Calculated properties

Q: What does PBEsol+D3(BJ) give for monoclinic GaAl$_{5}$S$_{6}$ (#8)?
A: The effective mass of electrons is 0.83 m0.

Task: estimate the DD-PBE0 result for BiInF6 (R-3).
Answer: computed maximum bandgap in the neighbourhood of the Fermi energy 7.872 eV and computed energy of the lowest unoccupied state relative to the highest occupied state 7.872 eV

Q: What does LDA give for a $\mathrm{V_{Pt}}^{×}$ center (next to 1 S and 5 Se) in monoclinic Pt$_{2}$TaSSe$_{5}$ (#8) (36-site supercell, all Δμ = 0 relative to the elemental phases) (remark: doubtful: it includes the strain energy of another functional's geometry)?
A: The ΔE$_{f}$ is 1.4 eV.

Task: estimate the HSEsol result for orthorhombic Al$_{3}$Hf (#69).
Answer: computed energy gap 0.0 eV
In experiments on Al3Hf (I4/mmm), the band gap is 0 eV (metallic, no gap).

Task: estimate the PBEsol result for a $\mathrm{N_{O}}$ center in monoclinic SrHOBr (#12) (substituted fraction x = 1/8).
Answer: unit-cell edge length a 10.89 Å, lattice parameter b 4.290 Å, lattice parameter c 7.200 Å, mean dopant–nearest-neighbour distance 1.039 Å and relative change in mean atomic volume 0.254 %

Task: estimate the r²SCAN+rVV10+SOC result for Se substituting for P in In4PAs2Sb (P-4m2) (1 in 4).
Answer: ΔE$_{sub}$ 0.0 eV

Task: estimate the PBEsol+DMFT result for a (001)-oriented film of CoCr$_{3}$ (~8 Å slab cut parallel to {110} of the cubic parent structure, with Cu occupying the outermost Co sites).
Answer: maximum PM-phase persistent d-shell moment 2.769 μ_B and largest equal-time local magnetic moment of any d shell 3.282 μ_B

Q: What does rMS-RPBEl give for a (11$\bar{2}$0)-oriented surface of trigonal Al$_{3}$Pt$_{2}$ (#164) (8.4 Å slab)?
A: The density of states within about 0.2 eV of the Fermi energy is 0.269 states/eV per atom.

Q: What does MACE-MPA-0 (machine-learned potential) give for monoclinic MgGeO$_{3}$ (#8)?
A: The average volume per atom is 11 Å3/atom.
As measured, MgGeO3 (C2/c) has a volume of 10.88 Å³/atom (293 K, diffraction).

Q: What does HSE12s give for a (110)-oriented surface of monoclinic Bi$_{2}$GaIn (#12) (4.3 Å slab) (remark: doubtful)?
A: The work function φ is 4.0 eV.

Task: estimate the r²SCAN-L result for a $\mathrm{Ta_{Sn}}$ center in cubic SnTi$_{3}$ (#221) (substituted fraction x = 1/8).
Answer: density of states within about 0.4 eV of the Fermi energy 1.358 states/eV per atom

Q: What does HSE06 give for tetragonal CuKCs$_{4}$O$_{2}$S (#123)?
A: The computed energy gap is 2.2 eV.

Q: What does SevenNet-l3i5+D3(BJ) (machine-learned potential) give for monoclinic TiZrO$_{4}$ (#12)?
A: The average volume per atom is 13 Å3/atom.

Task: estimate the r²SCAN+SOC result for hexagonal La$_{2}$Cu$_{2}$GeSn (#187) (remark: doubtful: it includes the strain energy of another functional's geometry).
Answer: ΔH$_{f}$ -0.7 eV atom⁻¹

Task: estimate the r²SCAN+D3(BJ) result for monoclinic TiZr$_{2}$S$_{3}$Se$_{3}$ (#8).
Answer: average volume per atom 23 Å3/atom

Task: estimate the HSE06 result for a $\mathrm{Se_{Mo}}$ center in ε-MoO$_{3}$ (doped with 25% selenium).
Answer: computed maximum bandgap in the neighbourhood of the Fermi energy 3.925 eV and computed energy of the lowest unoccupied state relative to the highest occupied state 3.925 eV
Measurements on undoped MoO3 (Pnma) find a band gap of 2.9 eV.

Q: What does r²SCAN give for a $\mathrm{Pd_{Ta}}$ center in monoclinic Ta$_{2}$Zn$_{3}$O$_{8}$ (#15) (substituted fraction x = 1/4)?
A: The unit-cell edge length a is 8.835 Å, the lattice parameter b is 8.368 Å, the lattice parameter c is 9.493 Å, the ⟨d⟩ from the doped site to its 6 NNs is 1.980 Å and the relative change in mean atomic volume is -1.226 %.

Q: What does r²SCAN give for a $\mathrm{Mg_{Zn}}$ center in tetragonal Al$_{3}$ZnRu$_{2}$ (#123) (substituted fraction x = 1/4)?
A: The density of states within about 0.4 eV of the Fermi energy is 0.302 states/eV per atom.

Q: What does optPBE-vdW give for tetragonal Pd$_{2}$Mo (#139)?
A: The density of states within about 0.4 eV of the Fermi energy is 0.757 states/eV per atom.

Task: estimate the r²SCAN result for ScNi2Si (P63/mmc).
Answer: unit-cell edge length a 3.905 Å and lattice parameter c 8.245 Å

Q: What does PBEsol give for monoclinic BiMnCa$_{2}$O$_{6}$ (#12)?
A: The ΔH$_{f}$ is -2.1 eV atom⁻¹.

Q: What does PBEsol give for ε-Al$_{8}$Fe$_{5}$?
A: The density of states within about 0.4 eV of the Fermi energy is 0.552 states/eV per atom, the DOS spin polarization near E$_{F}$ is -50.21 % and the largest local magnetic moment (spin contribution) is 1.770 μ_B.

Q: What does HSE06 give for triclinic Pt$_{2}$Hf$_{2}$Se$_{3}$Te$_{5}$ (#1)?
A: The density of states within about 0.4 eV of the Fermi energy is 0.108 states/eV per atom.

Q: What does r²SCAN give for Br substituting for Te (site 1 of 3) in Ba2AlTe4 (P21/m) (1 in 16) (remark: doubtful)?
A: The density of states within about 0.4 eV of the Fermi energy is 0.120 states/eV per atom.